Calculated properties

a perovskite GdTiO3(001) slab (8.0 Å film) was studied in r²SCAN (remark: doubtful: it includes the strain energy of another functional's geometry), where its specific surface energy equals 1.23 J m-2.
a FePt3Ni4(010) slab (Immm) (3.7 Å film) was studied in PBEsol, where its specific surface energy equals 2.46 J m-2.
Within PBEsol+DMFT, ScCrAs2 (R-3m) is found to have a maximum long-time d-shell magnetic moment in the paramagnetic phase of 2.969 μ_B and a max. instantaneous d moment of 3.255 μ_B.
Within PBEsol, the point defect V_Sc⁰ in Sc3Zr5N8 (R-3m) (32-atom cell, from the pure elements) is found to have a defect formation enthalpy ΔHf of 4.55 eV.
Within HSE06, Hf2PdAl3 (P6_3/mmc) is found to have a D(E) averaged from about 0.4 eV below to about 0.4 eV above EF of 0.604 states/eV per atom.
Within r2SCAN+SOC, the point defect Ti_Nb (site 2 of 2) in Zr3Nb2MoN6 (P3m1) (1 in 8) (remark: doubtful: it includes the strain energy of another functional's geometry) is found to have a substitution energy of -0.95 eV.
a HfPtZn(100) slab (Cmcm) (6.5 Å film) was studied in r²SCAN, where its work function Φ equals 4.54 eV.
Within HSE06, the point defect I_Se (next to 4 In) in MgMnIn4Se8 (R3m) (1 in 16) (remark: not the ground state) is found to have a total magnetization of the cell of 9.297 μ_B and a maximum local spin moment of 4.560 μ_B.
SrGaAlS4 (P4/nbm) was studied in HSE12s+SOC, where its calculated smallest valence-to-conduction band gap at the same k-point equals 4.140 eV.
The point defect As_Sb in Ca3NSb (P6_3/mmc) (1 in 6) was studied in r²SCAN, where its unit-cell parameter a equals 6.813 Å, its unit-cell edge length c equals 5.951 Å, its average bond length at the dopant site (12 nearest neighbors) equals 3.506 Å and its per-atom volume change ΔV/V0 equals -1.388 %.
Within AM05, the point defect Cd_i⁰ in ordered Cd0.25Zn0.75S0.5Te0.5 (Cm) (32-atom cell) is found to have a calculated occupied-unoccupied gap of 0.000 eV.
Within r2SCAN+D3(BJ)-ATM, As substituting for Te in AgAlTe2 (I-42d) (1 in 16) is found to have a total magnetization of the cell of 0.966 μ_B and a maximum local spin moment of 0.221 μ_B.
Within PBEsol, Mg3HfNi4 (P4/mmm) is found to have a bulk modulus of 104 GPa.
Within PBEsol, a CaPt2GeSi(100) slab (P4/nmm) (10.6 Å film) is found to have a work function Φ of 4.16 eV.
ordered W0.5Mo0.5S2 (Cm) was studied in HSE06+D3(BJ), where its calculated max. energy gap near EF equals 1.265 eV and its calculated occupied-unoccupied gap equals 1.265 eV. In experiments on W0.5Mo0.5S2 (alloy, P63/mmc), the band gap is 1.4 eV (photoluminescence at ambient conditions).
Within SCAN+rVV10, the point defect V_Ba⁰ in BaRhAl6 (P4/mmm) (32-atom cell, from the pure elements) (remark: doubtful: it includes the strain energy of another functional's geometry) is found to have a defect formation enthalpy ΔHf of 3.39 eV.
Ba4Sr3CaBi4 (I-42m) was studied in HSE06, where its D(E) averaged from about 0.4 eV below to about 0.4 eV above EF equals 0.961 states/eV per atom and its Γ-point frequency of the computational cell's topmost phonon branch equals 148.5 cm-1.
Within r²SCAN, the point defect As_Mn in MnGa4 (R-3m) (1 in 6) is found to have a D(E) averaged from about 0.4 eV below to about 0.4 eV above EF of 0.330 states/eV per atom, a spin polarization near EF of 2.97 %, a total magnetization of the cell of 2.55 μ_B and a maximum local spin moment of 2.858 μ_B.
Within MACE-MPA-0+D3(BJ) (machine-learned potential), the point defect H_O (site 3 of 4) in lanthanum tantalate (Cmc2_1) (1 in 16) is found to have a substitution energy of 4.68 eV.
a Hf5CoZn4(110) slab (P4/mmm) (9.1 Å film) was studied in r2SCAN+rVV10, where its work function Φ equals 4.38 eV.
Within N12-SX, the point defect Ni_Al in Rh2O3(II)-type alumina (1 in 16) is found to have a calculated max. energy gap near EF of 3.181 eV, a calculated occupied-unoccupied gap of 2.923 eV, a total magnetization of the cell of 1 μ_B and a maximum local spin moment of 0.780 μ_B. As measured, undoped Al2O3 (phase not stated) has a band gap of 8.8 eV (direct).
an Ir2AuZn3(110) slab (P4/mmm) (4.4 Å film) was studied in r²SCAN, where its average distance from each atom to its closest neighbor equals 2.605 Å, its vertical distance between the film's topmost and bottommost nuclei equals 2.809 Å and its shortest nearest-neighbor distance equals 2.578 Å.
Within rev-vdW-DF2, a neutral Si vacancy (site 2 of 5) in Sn3Si5C3Ge5 (Pm) (32-atom cell) is found to have a D(E) averaged from about 0.4 eV below to about 0.4 eV above EF of 0.160 states/eV per atom.
Within r²SCAN, the (110) surface of TiTaMoRh (F-43m) (4.4 Å film) is found to have a D(E) averaged from about 0.2 eV below to about 0.2 eV above EF of 0.710 states/eV per atom.